Computed values

orthorhombic HgZn₂SSe₂ (010) (space group Imm2) (slab thickness = 6.1 Å) was studied in HISS, where its calculated minimum vertical band gap equals 2.401 eV.
rhombohedral LiInSe₂ (space group R3̄m) was studied in DFT-HSE06, where its calculated minimum vertical band gap equals 1.862 eV. In experiments on LiInSe2 (Pna21), the band gap is 2.83 eV (300 K, UV-vis-NIR transmission).
triclinic LiCdBO₃ (space group P1̄) was studied in DFT-HSE06, where its calculated minimum vertical band gap equals 4.299 eV.
monoclinic CaTi₂WO₈ (100) (space group C2/m) (slab thickness = 3.5 Å) was studied in DFT-HSE06, where its calculated minimum vertical band gap equals 1.780 eV.
Within DFT-r2SCAN, orthorhombic HgSe (100) (space group Pmn2₁) (slab thickness = 9.8 Å) is found to have a calculated minimum vertical band gap of 0.345 eV. In experiments on bulk HgSe (F-43m), the band gap is 0.0 eV (zero-gap material).
Within DFT-HSE06, monoclinic In₂Al₃P₃As₂ (space group Cm) is found to have a calculated minimum vertical band gap of 2.218 eV.
Within DFT-r2SCAN, monoclinic NaHgSe (010) (space group C2/m) (slab thickness = 13.4 Å) is found to have a calculated minimum vertical band gap of 1.841 eV.
Within HSEsol, tetragonal Hg₂SiS₄ (100) (space group I4̄2m) (slab thickness = 8.7 Å) is found to have a calculated minimum vertical band gap of 3.057 eV.
A nanosheet of monoclinic LiYI₄ (space group P2/m) (2L) was studied in HSE06+D3, where its calculated minimum vertical band gap equals 3.273 eV.
Within TASK, orthorhombic SrTeO₄ (space group Pbcn) is found to have a calculated minimum vertical band gap of 4.067 eV.
trigonal K₂AgCoH₆ (space group P3̄m1) was studied in BLYP, where its calculated minimum vertical band gap equals 1.972 eV.
The (100) surface of NaLiZnO2 (space group C2/m) (5.3 Å film) was studied in DFT-HSE06, where its calculated minimum vertical band gap equals 3.383 eV.
cubic Cs₂GeBr₆ (110) (space group Fm3̄m) (slab thickness = 15.1 Å) was studied in DFT-HSE06, where its calculated minimum vertical band gap equals 2.232 eV.
Within sX-LDA, orthorhombic FrAuSe (100) (space group Cmcm) (slab thickness = 14.6 Å) is found to have a calculated minimum vertical band gap of 1.919 eV.
The (100) surface of Na3TaS4 (space group I-42m) (12.3 Å film) was studied in HISS, where its calculated minimum vertical band gap equals 3.381 eV.
tetragonal LaAgO (100) (space group P4/nmm) (slab thickness = 6.0 Å) was studied in HISS+SOC, where its calculated minimum vertical band gap equals 0.182 eV.
The (110) surface of Fr2KYBr6 (space group Fm-3m) (12.4 Å film) was studied in DFT-HSE06, where its calculated minimum vertical band gap equals 4.910 eV.
orthorhombic RbAu₂PSe₄ (space group I222) was studied in r²SCAN+SOC, where its calculated minimum vertical band gap equals 1.625 eV.
The (101) surface of LaAgF4 (space group P4/mmm) (9.9 Å film) was studied in HISS, where its calculated minimum vertical band gap equals 5.754 eV.
InAl4As4Sb (space group R3m) was studied in DFT (LDA), where its calculated minimum vertical band gap equals 0.481 eV.
Within vdW-DF2, tetragonal Tl₂ZnSiTe₄ (100) (space group I4̄2m) (slab thickness = 8.3 Å) is found to have a calculated minimum vertical band gap of 0.861 eV.
Within SCAN, rhombohedral HgPbO₃ (112̄0) (space group R3̄) (slab thickness = 11.6 Å) is found to have a calculated minimum vertical band gap of 0.290 eV.
RbKCaH4 (space group I4mm) was studied in DFT-HSE06, where its calculated minimum vertical band gap equals 4.545 eV.
Within DFT-HSE06, rhombohedral PtSe₂ (space group R3̄m) is found to have a calculated minimum vertical band gap of 1.096 eV.
monoclinic RbZnInAs₂ (100) (space group C2/m) (slab thickness = 20.2 Å) was studied in DFT-HSE06, where its calculated minimum vertical band gap equals 0.966 eV.
monoclinic In₂Ga₂P₃As (010) (space group Cm) (slab thickness = 8.1 Å) was studied in HISS, where its calculated minimum vertical band gap equals 2.670 eV.
Within HISS+SOC, InGa3P3Sb (space group P3m1) is found to have a calculated minimum vertical band gap of 0.281 eV.
Within HSE12, the (11-20) surface of CuHfNS (space group R-3m) (5.4 Å film) is found to have a calculated minimum vertical band gap of 2.240 eV.
A sheet of Zr3SSe5 (space group P31m) (2 layers) was studied in HSEsol, where its calculated minimum vertical band gap equals 1.892 eV.
Within DFT-HSE06, rhombohedral ordered In₀.₅Ga₀.₅P (112̄0) (space group R3̄m) (slab thickness = 9.9 Å) is found to have a calculated minimum vertical band gap of 1.404 eV. In the lab, bulk In0.5Ga0.5P (alloy, F-43m) shows a band gap of 1.85 eV (direct).
Within HISS+SOC, the (110) surface of KTlSe3 (space group Cmc21) (6.0 Å film) is found to have a calculated minimum vertical band gap of 2.607 eV.
Within PBEsol+D3(BJ), the (001) surface of KTlCl4 (space group I41/a) (3.8 Å film) is found to have a calculated minimum vertical band gap of 3.171 eV.